Calculated properties

At the PW91 level, the (11-20) face of ordered InP0.5Sb0.5 (space group No. 156) (8.7 Å thick film) (remark: doubtful: it includes the strain energy of another functional's geometry) shows a γ_surf of 0.31 J m-2.
At the PBE level, the (010) face of Pt2NiCd (space group No. 12) (4.1 Å thick film) shows a N(E) within ~0.2 eV of EF of 1.890 states/eV per atom.
At the PET-OMAD-S (machine-learned potential) level, Sn3SiGe2C6 (space group Cm) shows a G_Hill of 100.9 GPa, a VRH Young's modulus of 248.1 GPa, a highest Gamma-point phonon wavenumber of the calculated cell of 755.5 cm^-1 and an excess enthalpy over a mechanical mixture of R3m SnSiC2 and R3m SnGeC2 of -1.882 meV per atom.
At the PBEsol level, Al_Co in FeCoPtNi (space group No. 47) (substitution level 1/8) (remark: doubtful) shows a net spin magnetic moment per cell of 42.06 Bohr magnetons.
At the revPBE level, neutral V_Br in Sr4SiIBr3 (space group No. 215) (36 atoms/cell) shows a calculated max. energy gap near EF of 0.250 eV and a calculated energy of the lowest unoccupied state relative to the highest occupied state of 0.000 eV.
At the r2SCAN level, neutral V_Ti (site 2 of 2) in ordered Hf0.25Zr0.25Ti0.5O2 (space group No. 82) (24 atoms/cell) shows a net spin magnetic moment per cell of 4 Bohr magnetons and a maximum site-projected spin moment of 0.713 Bohr magnetons.
At the LDA level, the (100) face of orthorhombic RuB2 (4.3 Å thick film) (remark: doubtful: it includes the strain energy of another functional's geometry) shows a γ_surf of 3.20 J m-2.
According to PET-MAD-S 1.6 (machine-learned potential), the (11-20) face of GaAlNAs (space group No. 156) (7.2 Å thick film) has a γ_surf of 0.17 J m-2.
At the PBE level, Ge_Ga in ordered In0.25Ga0.25Al0.5N (space group No. 6) (substitution level 1/4) (remark: doubtful: it includes the strain energy of another functional's geometry) shows a substitution energy E_sub of 1.56 eV.
According to PBE, the (100) face of TaGa3 (space group No. 139) (5.8 Å thick film) has a γ_surf of 1.49 J m-2.
At the PBE level, the (11-20) face of NiCdZnSn (space group No. 156) (6.3 Å thick film) (remark: doubtful: it includes the strain energy of another functional's geometry) shows a γ_surf of 0.71 J m-2.
According to SevenNet-0 (machine-learned potential), a neutral Al interstitial in In4AlAs2Sb3 (space group Cm) (30-atom cell, from the pure elements) has a formation energy of 1.37 eV.
At the r²SCAN+D3(BJ) level, C_N (site 2 of 3) in Al5GaN6 (space group No. 157) (16.7% C doping) shows a calculated max. energy gap near EF of 3.053 eV and a calculated energy of the lowest unoccupied state relative to the highest occupied state of 0.157 eV.
At the PBEsol level, Bi8O8TeSe3 (space group No. 12) shows a volume per atom of 18.6 Å3/atom.
At the PBEsol level, the (010) face of ordered Sn0.5Ge0.5O2 (space group No. 65) (13.1 Å thick film) shows an electron affinity χ of 6.50 eV.
According to PBEsol, Co3Ni4Cu3 (space group P3m1) has a formation energy from the elements of 0.02 eV/atom.
At the PBEsol level, ordered ScAl0.75Ga0.25O3 (space group No. 146) shows a volume per atom of 10.2 Å3/atom.
At the PBE+D3(BJ) level, neutral H_i in NbSe2 (space group No. 194) (niobium-rich, 24 atoms/cell) shows a formation energy of -0.69 eV.
According to WC, Hf2Si (space group I4/mcm) has a N(E) within ~0.2 eV of EF of 0.399 states/eV per atom.
At the LDA+U level, LiSbSn2O6 (space group No. 146) shows a calculated Eg of 1.49 eV.
According to PET-OMat-S (machine-learned potential), LaCe7 (space group No. 225) has a formation energy from the elements of 0.04 eV/atom.
At the r2SCAN level, the (110) face of GaP (5.8 Å thick film) shows a valence band maximum below the vacuum level of 5.65 eV. Experiment gives it an ionisation energy of 6.01 eV ((110) face).
At the PBE level, CoPtSi2 (space group No. 4) shows a shortest interatomic distance d_min of 2.318 Å.
At the PET-OMat-S (machine-learned potential) level, the (001) face of Hf2TiCN2 (space group No. 139) (13.7 Å thick film) shows a γ_surf of 0.75 J m-2.